Computed values

NbMoTe4 (space group P-6m2), +2.4% biaxial strain in the (0001) plane
functional: rev-vdW-DF2
volume: 26.8 Å³ per atom

AlGaO6Sc2 (space group No. 8), P = 7.5 GPa
functional: PET-OMat-S (machine-learned potential)
volume: 10.8 Å³ per atom

RuIrNiSi6 (space group I4mm)
functional: SevenNet-0 (machine-learned potential)
elastic constant C44: 22.29 GPa

PbS3Sn (space group No. 160), (0001) plane strained biaxially by +2.4%, remaining dimensions unchanged
functional: rev-vdW-DF2
density of states within about 0.2 eV of the Fermi level: 0.194 states/eV per atom
mean in-plane stress, positive in tension: 2.397 GPa

Al8Fe4Y (space group No. 139)
functional: RPBE
density of states within about 0.4 eV of the Fermi level: 0.552 states/eV per atom
spin polarisation near the Fermi level: -31.47 %
largest spin moment on one atom: 1.475 μB

Cd4SSeTe2 (space group No. 160), (0001) biaxial strain, ε = +1.5%
functional: PET-OMat-S+D3(BJ) (machine-learned potential)
energy relative to the unstrained cell: 3.139 meV/atom
mean in-plane stress, positive in tension: 1.087 GPa

L12 Pt3In (space group Pm-3m)
functional: AM05
density of states within about 0.2 eV of the Fermi level: 0.739 states/eV per atom
mean Fermi velocity: 3.899 10⁵ m/s

monoclinic ZrO2 (space group P21/c), -1% biaxial strain in the (010) plane
functional: DFT-PBE
volume: 11.9 Å³ per atom
expt.: unstrained ZrO2 (P21/c): volume 11.70 Å³/atom (diffraction)

NbS8Ta2V (space group No. 47), (001) biaxial strain, ε = -1%
functional: DFT-PBEsol
volume: 18.8 Å³ per atom

CMoW (space group No. 160)
functional: DFT (LDA)
theoretical band gap: 0.00 eV

Sn2GeTe3 (space group P-3m1), +3.6% shear strain between [1-100] and [0001]
functional: optB88-vdW
theoretical smallest direct gap: 0.355 eV

AgAl2Cu (space group No. 10), (001) biaxial strain, ε = +2.4%
functional: rev-vdW-DF2
remark: doubtful
density of states at the Fermi level: 0.297 states/eV per atom